Calculated properties

- Li2MnOSe (Imma): r2SCAN ρ 4.13 g/cm³, cohesive energy E_c 3.97 eV/atom
- zircon-type PaSiO4: r2SCAN magnetic moment 0.00 μB/atom
- LiAlSi2O6 (No. 21): r²SCAN+D4 volume per atom 13.1 Å^3/atom; vs observed: LiAlSi2O6 (C2/c): volume 9.73 Å³/atom (297 K, diffraction)
- Cs2K3Cu7P4 (cesium potassium copper phosphide) (No. 156): r2SCAN formation energy from the elements -0.34 eV/atom
- Zr2Pt2AlSb (zirconium platinum aluminum antimonide) (No. 31): r²SCAN+D3 formation energy from the elements -1.14 eV/atom
- Ruddlesden-Popper K3Ni2F7: r²SCAN+U highest magnetic moment on any atom 1.73 Bohr magnetons, magnetic polarization J 0.00 T, energy advantage of parallel spin alignment over the best alternative arrangement -60 meV per magnetic atom
- U6Ni (I4/mcm): PBE formation energy from the elements -0.02 eV/atom
- Mn2O(CN2) (No. 5), transition: Néel: r²SCAN fit to orders Curie–Weiss temperature Θ_CW from exchange parameters fitted to magnetic orderings -871 K, width of the magnon spectrum from mapping the energies of magnetic orders onto a spin model 68 meV, spin-wave velocity v_sw from exchange constants fitted to different magnetic orders 38.5 km s⁻¹